Crystal	Space group	System	experiment	Theory	Remark	Result
NaLaAg2Zn2	Cm	-1.6% uniaxial strain along [010]	-	DFT-PBEsol	-	volume 21.2 A^3/atom
tantala	#65	biaxially strained by -3.6% in the (001) plane, cell otherwise fixed	-	DFT-PBEsol	-	E_strained − E_unstrained 77.34 meV/atom; average in-plane stress (tensile positive) -26.95 GPa
Ni2TlAl intermetallic	#123	-	-	DFT-PBE	-	density of electronic states g(E) within roughly 0.2 eV on either side of the Fermi level 0.479 states/eV per atom; mean Fermi velocity ⟨v_F⟩ 6.479 10⁵ m/s
Pb2P2S7	#5	ε_[001] = -1%, uniaxial	-	DFT-PBE	doubtful: it relaxed to a cell whose proportions differ from the given one's by over 8%	volume 27.5 A^3/atom
Li2BiNbO6	R3	+2% biaxial strain in the (10-10) plane	-	DFT-PBE	-	E_strained − E_unstrained 5.828 meV/atom; average in-plane stress (tensile positive) 4.314 GPa
YSc2GaN4	I4/mmm	-	-	SevenNet-l3i5 (machine-learned potential)	-	formation energy -1.35 eV per atom
titanium molybdenum carbide (TiMo2C3)	#187	-	-	DFT-PBEsol	doubtful: it includes the strain energy of another functional's geometry	formation energy -0.21 eV per atom
GeSi9	#119	ε_[100] = -1.6%, uniaxial	-	GFN1-xTB (tight binding)	-	volume 22.0 A^3/atom
cadmium manganese zinc sulfide (CdMnZnS3)	#44	biaxially strained by +1.5% in the (001) plane, cell otherwise fixed	-	DFT-PBEsol	-	highest spin magnetic moment among all atomic sites 3.944 Bohr magnetons; E_strained − E_unstrained 3.625 meV/atom; average in-plane stress (tensile positive) 1.953 GPa
SrSiAs	#146	-	-	DFT-r2SCAN	doubtful: it includes the strain energy of another functional's geometry	formation energy -0.53 eV per atom
HfTa3C2P2	P3m1	-	-	MACE-MPA-0 (machine-learned potential)	-	lowest Γ-point phonon frequency excluding acoustic modes (imaginary reported as negative) 49.47 cm^-1
tantalum titanium silicide (TaTi3Si8)	#25	-	-	DFT-PBEsol	-	volume 14.1 A^3/atom
Al2NP	P-6m2	-	-	DFT-r2SCAN	doubtful: it includes the strain energy of another functional's geometry	formation energy -0.06 eV per atom
zinc blende SiGe	#216	-	Si0.5Ge0.5 (diamond-type random alloy, Fd-3m): highest zone-centre phonon = 490 cm⁻¹ (film, 300 K, Raman scattering)	PET-OMAD-S (machine-learned potential)	without LO-TO splitting	ω_max(Γ) 403 cm^-1
vanadium chromium chloride (VCrCl6)	-	2D sheet	-	DFT-HSE06	doubtful: the run may have ended in a false, metastable or unconverged electronic or spin state	E_vac − E_F 6.54 eV
scandium lead niobium oxide (ScPb2NbO6)	#38	-	-	DFT-PBEsol	-	hole effective mass (harmonic mean over directions) 0.569 m₀; isotropic shear modulus μ (Hill approximation) 49.16 GPa; isotropic Young's modulus in the Voigt–Reuss–Hill (VRH) scheme 128.2 GPa; Poisson's ratio (Hill) 0.304; longitudinal sound speed in the polycrystalline material 4.718 km/s
LaCo5	Cccm	-3.6% uniaxial strain along [010], other dimensions held	-	DFT (LDA)	doubtful	density of electronic states g(E) within roughly 0.4 eV on either side of the Fermi level 1.617 states/eV per atom; spin polarisation in the vicinity of the Fermi level -35.87 %; E_strained − E_unstrained 10.48 meV/atom
SnSi3O8	#25	-	-	rigid-ion Morse (force field)	-	largest normal-mode wavenumber at the simulation cell's Brillouin-zone center 1054 cm^-1; ΔE vs. Immm order 12.85 meV/atom
RuAl2	I4/mmm	-1.5% uniaxial strain along [100], other dimensions held	-	DFT-PBE	-	E_strained − E_unstrained 3.212 meV/atom; tension-positive uniaxial stress -4.575 GPa
4H-ZnS	P63mc	-	ZnS (cubic, F-43m): refractive index = 2.3 (at 1060 nm, 298 K); ZnS (phase not stated): electronic permittivity = 5.2 (optical dielectric constant); ZnS (wurtzite, P63mc): size of the birefringence = 0.004 (single crystal, at 1400 nm)	DFT-PBE	-	lowest Γ-point phonon frequency excluding acoustic modes (imaginary reported as negative) 54.08 cm^-1; direction-averaged optical dielectric constant 5.886; zero-frequency electronic refractive index (directional average) 2.426; Δn (n_e − n_o) 0.010
scandium indium aluminum oxide (ScInAl2O6)	#164	-	-	DFT-r2SCAN	-	hole effective mass (harmonic mean over directions) 1.607 m₀
rhombohedral perovskite cesium germanium tribromide	-	+2.25% shear, axes [0001] and [11-20]	-	DFT-PBEsol	doubtful: the result may have an error that comes from the set-up or the analysis	average electron effective mass 0.13 m₀
SrSn2As2	R-3m	-	volume = 27.27 Å³/atom (diffraction)	MACE-MPA-0 (machine-learned potential)	-	volume 28.4 A^3/atom
Ga4Al2P5Sb	#6	keeping the Ga4Al2As5Sb lattice	-	DFT-PBEsol	doubtful: the gap is so narrow that the bands may be crossed or inverted	theoretical E_g (direct) 0.124 eV